First-principles data

PBEsol run on CsCl-type RuTi, +1% biaxial (001) strain at constant perpendicular cell length finished: average nearest-neighbour interatomic distance = 2.656 angstrom, distance from titanium to the closest atom in its first coordination shell = 2.656 angstrom, longest Ti–neighbour distance in the first coordination sphere = 2.656 angstrom
PBEsol run on 2H-aluminum nitride, at p = 5 GPa finished: lowest zone-center optical phonon frequency (negative if imaginary) = 235.3 cm-1, directionally averaged lattice thermal conductivity κ_L at room temperature = 360.6 W/(m K), 300 K lattice thermal conductivity (LTC) transverse to the c axis = 372.3 W/(m K), κ_L,c(300 K) = 337.2 W/(m K), isotropic average of the lattice thermal conductivity tensor at room temperature in the absence of isotopic disorder = 361.1 W/(m K); vs experiment: AlN (P63mc): thermal conductivity 2.5 W/(cm K) (single crystal, 300 K, grown by sublimation); AlN (P63mc) at ambient pressure: thermal conductivity 260 W/(m K) (ceramic, >99.8% purity), thermal conductivity 180 W/(m K) (substrate ceramic)
PET-OMAD-S (machine-learned potential) run on In₄P₃Bi (I4̄2m) finished: V/N = 28 Å³/atom
PBEsol run on TiW2 (I4/mmm) finished: compression modulus = 229 GPa
PET-OMAD-S (machine-learned potential) run on Al₂NP (R3̄m) finished: compression modulus = 158 GPa
r2SCAN run on Cu₂O (cuprous oxide) (Pn3̄m), at p = 16 GPa finished: directionally averaged hole effective mass (harmonic mean) = 0.294 m_0; vs experiment: Cu2O (Pn-3m) at ambient pressure: hole mass 0.58 m_e (cyclotron resonance)
PBEsol run on MoNbTa (I4mm) finished: ρ_ph(300 K) in the ab plane = 8.070 μΩ·cm, c-axis electron-phonon resistivity at room temperature = 12.42 μΩ·cm, λ_e-ph = 0.462, electron mean free path at room temperature = 7.989 nm
PBE run on hcp Mg (P63/mmc) finished: V/N = 23 Å³/atom; vs experiment: volume 23.79 Å³/atom (diffraction)
PBEsol run on RhPtNiAl3 (P4mm) (remark: doubtful) finished: resistivity ρ at 300 K = 14 μΩ·cm
revPBE run on ordered Mg₀.₅Zn₀.₅O (P3m1) finished: calculated smallest valence-to-conduction band gap at the same k-point = 1.886 eV; vs experiment: Mg0.5Zn0.5O (alloy, P63mc): band gap 4.5 eV (film)
optB88-vdW run on TaGeC₂ (R3m) finished: density of states N(E) averaged over approximately E_F ± 0.2 eV = 0.333 states/eV per atom, avg. Fermi velocity v_F = 4.558 10⁵ m/s
MACE-MPA-0 (machine-learned potential) run on AlBN₂ (P4̄m2) finished: V/N = 8 Å³/atom